DFT results

Crystal, Symmetry, Theory, Remark, Result, measured
tetragonal WB, -, "r²SCAN, from the optical spectrum", -, plasma energy of the free electrons 5.90 eV, -
paraelectric Sn2P2S6, -, "AMSET without the carriers' screening of phonons (r²SCAN's bands fitted to HSE06's, with spin-orbit coupling)", -, mobility of holes at 600 K by AMSET 4 cm²/(V s); peak power factor with holes at 600 K by AMSET 4.1 μW/(cm K²); Seebeck coefficient with 10¹⁹ holes per cm³ at 600 K by AMSET 444 μV/K; peak figure of merit with holes at 600 K for an assumed lattice 0.22; mobility of holes at 600 K by AMSET along the second-best axis 3 cm²/(V s); rate at which polar phonons scatter holes in the pure crystal at 600 K 491.2 per ps, -
TlPdF6, P-1, r²SCAN+rVV10, -, calculated band gap 0.87 eV, -
CuNbO3, C2/m, HSE06, -, lattice thermal conductivity along a at 300 K by the Boltzmann equation in HSE06 2.76 W/(m K); lattice thermal conductivity along b at 300 K by the Boltzmann equation in HSE06 2.04 W/(m K); lattice thermal conductivity along c at 300 K by the Boltzmann equation in HSE06 3.08 W/(m K); free path beyond which half of the heat is carried at 300 K by the Boltzmann equation in HSE06 26.3 nm; mean lattice thermal conductivity with one isotope of each element at 300 K by the Boltzmann equation in HSE06 2.66 W/(m K); share of the heat-carrying phonons' scattering that is by four-phonon collisions at 300 K by the Boltzmann equation in HSE06 14.9 %, -
scheelite-type BaWO4, I4_1/a, r2SCAN, -, electronic permittivity by r2SCAN 3.27, -
PrNi2Bi2, P4/nmm, r²SCAN+rVV10, 4f moments left out, net moment 0.00 μB per atom, -
YPt4Ga6, P-6m2, r2SCAN, -, volume 16.9 Å³ per atom, -
Ta2Mo2C3(201) surface, C2/m, r2SCAN, -, surface energy 2.12 J/m², -
Na3Mg2SbO6, C2/m, HSE06, -, calculated band gap 5.21 eV, -
P2H(10-1) surface, C2/m, r²SCAN+rVV10, -, surface energy 0.16 J/m², -
CuScSe2, C2/m, HSE06, -, calculated band gap 1.54 eV, -
cubic SrSnO3, Pm-3m, r2SCAN, -, "electrons' distance to the next band at their edge 3.65 eV; holes' least distance to the next band, among the states near their edge 0.00 eV; hole mass in the lightest direction 1.87 mₑ; hole mass in the heaviest direction 1.87 mₑ; distance from the holes' edge to the other spin's 0.00 eV; holes' distance to the next band at their edge 0.00 eV", -
MnGa2, P4/mmm, r2SCAN, -, calculated band gap 0.00 eV, -
Sn2Se3, P-3m1, r²SCAN with the coupling to phonons, -, Sommerfeld coefficient γ in r2SCAN 6.31 mJ/(mol K²), -
Zr4GeSb7, Pm, r2SCAN, -, energy of formation -0.64 eV per atom, -
Sc5Pb3, P6_3/mcm, r2SCAN, -, energy of formation -0.59 eV per atom, "formation enthalpy = -490 kJ/mol (give or take 0.03, by direct synthesis calorimetry)"